First-principles data

Task: estimate the DFT (PBE) result for LaYCo10 (space group Pmmm).
Answer: largest local magnetic moment (spin contribution) 1.550 Bohr magnetons

Task: estimate the MACE-MPA-0+D3(BJ) (machine-learned potential) result for Ba2CaTi3O9 (barium calcium titanium oxide) (space group P-3m1) (remark: without LO-TO splitting).
Answer: ω_max(Γ) 791 cm-1

Task: estimate the PBE+D3(BJ) result for Pt2Se3Te (space group P3m1).
Answer: DOS near E_F (about ±0.2 eV) 0.523 states/eV per atom

Task: estimate the DFT (PBEsol) result for ordered Sn0.125Si0.875 (space group I-42m).
Answer: Debye temperature from elastic constants 501.1 K

Q: What does RPBE give for Ba3C (barium carbide) (space group P63/mcm) (-0.5% biaxial strain parallel to (0001))?
A: The calculated band gap is 0.0 eV.

Task: estimate the PET-OMAD-S (machine-learned potential) result for Sn (space group Cmcm).
Answer: mean atomic volume 38 Å3/atom
In the lab, Sn (I41/amd) shows a volume of 27.06 Å³/atom (298 K, diffraction).

Q: What does SevenNet-0+D3(BJ) (machine-learned potential) give for MgCd2ZnSe4 (magnesium cadmium zinc selenide) (space group P3m1)?
A: The heat of formation is -0.7 eV per atom.

Task: estimate the DFT (PBEsol) result for Ti3Mo3Al2C4 (space group P3m1) (-2% biaxial strain in the (10-10) plane).
Answer: DOS near E_F (about ±0.4 eV) 0.422 states/eV per atom

Q: What does DFT (PBE) give for NaCrN2 (space group I-42d) (+1.6% biaxial strain in the (001) plane)?
A: The net spin moment is 0.2 μB per atom.

Task: estimate the DFT (PBEsol) result for Pb3GeSe4 (space group Pm-3m) (remark: doubtful).
Answer: aggregate compressional wave velocity V_P 3.583 km/s, transverse sound velocity v_t of the polycrystalline aggregate 2.032 km/s and Debye temperature from elastic constants 224.9 K

Task: estimate the DFT (PBE) result for Hf3ZrSi4S4 (space group I4mm) ((100) plane strained biaxially by +1.6%, remaining dimensions unchanged).
Answer: nearest-neighbor distance averaged over all atoms 2.607 Å, min. S–1NN distance 2.659 Å and longest center-to-vertex distance in the S coordination polyhedron 3.251 Å

Q: What does DFT-LDA give for TaNb2C3 (space group P-6m2)?
A: The mean atomic volume is 11 Å3/atom.

Task: estimate the rev-vdW-DF2 result for Al3B3N5As (space group P3m1).
Answer: heat of formation -0.8 eV per atom

Q: What does DFT (PBE) give for ordered Ge1.5Si1.5N4 (space group Pm) (-2% biaxial strain parallel to (001)) (remark: doubtful)?
A: The m_h* (harmonic average over directions) is 9.224 mₑ.

Q: What does DFT (PBE) give for Ta6NbNi6C8 (space group P6/m)?
A: The largest local magnetic moment (spin contribution) is 0.000 Bohr magnetons.

Task: estimate the DFT (PBEsol) result for K2NaAlF6 (potassium sodium aluminum fluoride) (space group Fm-3m).
Answer: mean electronic dielectric constant ε_∞ 2.016, static refractive index n(0) averaged over directions 1.420 and n_e − n_o 0.000
As measured, it has a refractive index of 1.376 (at 589 nm).

Task: estimate the DFT (PBEsol) result for ordered In0.5Al0.5Sb (space group R3m) (remark: without LO-TO splitting).
Answer: ω_max(Γ) 307 cm-1

Task: estimate the DFT (PBE) result for GaAlP2 (space group P3m1) (-2.4% biaxial strain in the (11-20) plane) (remark: doubtful).
Answer: effective mass of electrons 0.34 mₑ

Task: estimate the PBEsol+U result for HfGeO4 (space group P-4m2).
Answer: calculated band gap 1.0 eV

Q: What does r2SCAN meta-GGA give for Cr3Ge (chromium germanide) (space group Pm-3n) ((001) plane strained biaxially by +2%, remaining dimensions unchanged)?
A: The DOS near E_F (about ±0.2 eV) is 0.792 states/eV per atom.

Task: estimate the HSE06 hybrid DFT result for alpha-cristobalite GeO2 (space group P41212) ((001) plane strained biaxially by -2.4%, remaining dimensions unchanged).
Answer: calculated band gap 5.0 eV
Experimentally, unstrained GeO2 (amorphous) has an optical gap of 5.63 eV.

Task: estimate the DFT-LDA result for ordered Sc0.5Al0.5N (space group P4/mmm) (-0.8% biaxial strain parallel to (110)).
Answer: m_h* (harmonic average over directions) 0.245 mₑ, total energy per atom referenced to zero strain 1.983 meV/atom and mean in-plane normal stress in the tension-positive convention -4.176 GPa

Q: What does SevenNet-0 (machine-learned potential) give for α-Ga (-1% biaxial strain parallel to (100)) (remark: doubtful: it relaxed to a cell whose proportions differ from the given one's by over 8%)?
A: The total energy per atom referenced to zero strain is 0.324 meV/atom and the mean in-plane normal stress in the tension-positive convention is -0.260 GPa.

Q: What does MACE-MPA-0 (machine-learned potential) give for sidorenkite (Na3MnCPO7) (uniaxial [001] strain of -1%)?
A: The mean atomic volume is 13 Å3/atom.
As measured, unstrained Na3MnCPO7 (P21/m) has a volume of 12.01 Å³/atom (300 K, diffraction).

Task: estimate the revPBE+D3(BJ) result for InTlSe2 (indium thallium selenide) (space group I4/mcm) (+0.75% biaxial strain parallel to (001)).
Answer: DOS near E_F (about ±0.2 eV) 0.273 states/eV per atom

Task: estimate the SCAN result for Ba3S2Se (space group P-6m2).
Answer: minimum optical phonon frequency ω_min at the Γ point (imaginary modes negative) 61.89 cm-1

Q: What does r2SCAN meta-GGA give for Li2BiNbO6 (lithium bismuth niobium oxide) (space group R-3)?
A: The effective mass of electrons is 0.65 mₑ.

Q: What does PET-OMat-S+D3(BJ) (machine-learned potential) give for Ga8Te2Se3S3 (space group Cm)?
A: The bulk modulus B is 29 GPa.

Q: What does PBE+D3(BJ) give for ScSbSTe2 (space group R3m)?
A: The mean atomic volume is 27 Å3/atom.

Q: What does DFT (PBEsol) give for AlAu2 intermetallic (space group I4/mmm) (constrained to the ScAu2 lattice)?
A: The nearest-neighbor distance averaged over all atoms is 2.802 Å and the average Al-site bond length (10 nearest neighbors) is 2.867 Å.

Q: What does PET-MAD-S 1.6 (machine-learned potential) give for ordered InP0.5As0.5 (space group Pca21) (remark: without LO-TO splitting)?
A: The ω_max(Γ) is 313 cm-1.

Q: What does DFT (PBE) give for LuFe6Ga6 intermetallic (space group Immm)?
A: The lattice parameter along the a axis is 5.012 Å, the cell length b is 8.463 Å and the unit cell dimension c is 8.630 Å.